HSE06 predicts that Mg4 Zn3(0001) surface (P6_3/m, No. 176) (4.6 Å film) has a theoretical electronic band gap of 0.00 eV.
SG4 predicts that Cd1 Pb2 Se1 Sn3 Te5 (P1, No. 1) has a theoretical electronic band gap of 0.00 eV.
HSE06 gives the (10-10) surface of Cu2FeAlO4 (P-3m1) (9.8 Å film) a theoretical electronic band gap of 1.38 eV.
r2SCAN predicts that Ca4Cu2S5O (C2/m) has a theoretical electronic band gap of 0.00 eV.
HSE06 gives RbLi2Br2Cl (Imm2) a theoretical electronic band gap of 5.78 eV.
HSE06 predicts that Hf2 N4 Nb1 Zr1 (I-4m2, No. 119) has a theoretical electronic band gap of 0.00 eV.
HSE06 gives Be1 Cs4 P2(11-20) surface (R-3m, No. 166) (12.0 Å film) a theoretical electronic band gap of 1.02 eV.
HISS+SOC gives the (100) surface of RuPS (P21/c) (5.3 Å film) a theoretical electronic band gap of 0.67 eV.
HSEsol predicts that As1 Pt1 Sr1(11-20) surface (P-6m2, No. 187) (10.6 Å film) has a theoretical electronic band gap of 0.00 eV. In the lab, bulk As1 Pt1 Sr1 (P63/mmc) shows a band gap of 0 eV (a metal, no gap).
PBE0 gives BeZnCuGaSe4 (I-4) a theoretical electronic band gap of 3.03 eV.
HISS predicts that H1 Nb1 Po2 (R3m, No. 160) has a theoretical electronic band gap of 1.18 eV.
vdW-DF gives a slab cut parallel to the (100) plane of Ge1 K2 Mg1 Se4 (about 12 Å thick (on the ordered crystal's own axes), with S for the outermost Se) a theoretical electronic band gap of 2.40 eV.
PBEsol gives Ca1 Ge1 Sr1 (F-43m, No. 216) a theoretical electronic band gap of 0.39 eV.
HSE06 predicts that the (11-20) surface of RbBrF6 (R-3m) (7.8 Å film) has a theoretical electronic band gap of 5.39 eV.
HSE06 predicts that N1 Ta2 Zr1(100) surface (P4/nmm, No. 129) (8.2 Å film) has a theoretical electronic band gap of 0.00 eV.
HISS predicts that inverse perovskite Ba3SiO(001) surface (11.1 Å film) has a theoretical electronic band gap of 0.35 eV. Measurements on bulk Ba3SiO (orthorhombic inverse perovskite, Pnma) find a band gap of 0.62 eV (ceramic, 300 K, diffuse reflectance).